Calculated properties

crystal  space group  system  functional  result  experiment
indium gallium arsenide InGa$_2$As$_3$  Imm2  P = 1 GPa  PET-MAD-S 1.6 (machine-learned potential)  volume 24.2 Å³/atom  -
PbHfO$_2$S  P4/mmm  P = 12 GPa  PBE  volume 16.2 Å³/atom  -
ScNiSb  F-43m  on the lattice of LuNiSb  PBEsol  calculated band gap 0.24 eV  unstrained ScNiSb (F-43m): band gap 0.38 eV (Arrhenius fit of resistivity)
MoSSe  P$\bar{6}$m2  ε$_{biax}$ = +0.75% in the (0001) plane  SevenNet-0+D3(BJ) (machine-learned potential)  energy relative to the unstrained cell 1.541 meV/atom; mean in-plane stress, positive in tension 1.759 GPa  -